Calculated properties

We ran r2SCAN+rVV10 with HSE06 band edges on P replacing Si (PSi) in monoclinic Se2 Si1 (P21/c) (site 4e at 0.34 0.15 0.72, in the growth that favours it most) and found that its ΔEf(q = +1) with the Fermi energy at the VBM is -0.71 eV, its ΔEf(q = 0) with the Fermi energy at the VBM is 0.72 eV and its ΔEf(q = -1) with the Fermi energy at the VBM is 2.54 eV. When the (001) facet of karrooite (MgTi2O5) (half a plane of MgO termination above O) is calculated with r2SCAN meta-GGA, the direction-averaged surface stress (tensile positive) is 0.3 N/m. We ran r2SCAN meta-GGA on the (210) surface of NiSbS (P213) (ending in 2 Sb over Ni) and found that its surface energy σ is 0.75 J m⁻². When the (10-1) facet of monoclinic Ga1 O4 Ru1 (P21/c) (2 O termination above GaRu) is calculated with r2SCAN meta-GGA, the outward displacement of the outermost O atoms relative to the slab centre is 0.08 Å. When the (10-11) facet of hexagonal Al3 Ni1 Y10 (P63/mmc) (Y termination above 2 Al) is calculated with r2SCAN meta-GGA, the work function Φ is 3.32 eV. We ran HSE06 hybrid DFT on antisite N on the B sublattice (NB) in hexagonal BN (remark: N_B(+2) may not be converged) and found that its net spin moment at charge +2 is 0 Bohr magnetons. When the (100) surface of UPS (P4/nmm) (ending in half a plane of UPS over UPS) is calculated with r2SCAN meta-GGA, the site-projected magnetic moment of the outermost U atoms is 2.46 Bohr magnetons. We ran r2SCAN meta-GGA on the (110) facet of orthorhombic Cu2 Mo1 O4 (Fddd) (O termination above Cu2MoO2) and found that its surface energy σ is 0.27 J m⁻². When N replacing O (NO) in triclinic Bi25 Ga1 O39 (P1) (site 1a at 0.32 0.53 0.42, in the growth that favours it most) is calculated with r2SCAN with HSE06 band edges, the midgap formation energy is 2.69 eV. We ran r2SCAN+U on BaLa4Cu4FeO13 (P4/m) and found that its net magnetic moment μ is 0.00 μB/atom. When a S monovacancy (VS) in orthorhombic Cd1 S1 Se4 Zn4 (Imm2) is calculated with HSE06 hybrid DFT (remark: further charges may be stable), the transition level (0/2+) above Ev is 1.01 eV and the transition level (0/2+) below Ec is 1.29 eV. We ran r2SCAN with HSE06 band edges on a Zn monovacancy (VZn) in cubic ordered Cd0.125Zn0.875Se (F-43m) (site 4b at 0.5 0.5 0.5, in the growth that favours it most) and found that its ΔEf(q = +2) with the Fermi energy at the VBM is 1.47 eV, its ΔEf(q = +1) with the Fermi energy at the VBM is 2.66 eV, its ΔEf(q = 0) with the Fermi energy at the VBM is 2.34 eV, its ΔEf(q = -1) with the Fermi energy at the VBM is 2.42 eV and its ΔEf(q = -2) with the Fermi energy at the VBM is 3.30 eV. When a Ga monovacancy (VGa) in hexagonal Ga2S3 (P61) (site 6a at 0.01 0.33 0) is calculated with r2SCAN with HSE06 band edges (remark: further charges may be stable), the ZPL for capture of a valence-band hole (initial charge state -2) is 1.78 eV, the Franck-Condon shift dFC for capture of a hole by a center of charge -2 is 1.27 eV, the average vibrational quantum for hole capture by a center of charge -2 is 10 meV, the lower bound on the Huang–Rhys factor S for hole capture in charge state -2 is 125.7 and the ΔEb (classical, nonradiative hole capture, q = -2) is 0.05 eV. When MgPdF6 (R-3) is calculated with r2SCAN meta-GGA, the volume per atom is 12.0 Å³ per atom. Measurements on MgPdF6 (R-3) find a volume of 12.06 Å³/atom (diffraction). When the (100) facet of orthorhombic As3 La1 Si1 (Pna21) (2 As termination above Si) is calculated with r2SCAN meta-GGA, the outward displacement of the outermost As atoms relative to the slab centre is -0.30 Å. We ran r2SCAN with HSE06 band edges on a Sb monovacancy (VSb) in weberite-type Ca2Sb2O7 (site 4d at 0.25 0.25 0.75) and found that its double acceptor level (2−/1−) above Ev is 2.17 eV, its double acceptor level (2−/1−) below Ec is 1.61 eV, its transition level (5−/4−) above Ev is 2.81 eV and its transition level (5−/4−) below Ec is 0.97 eV.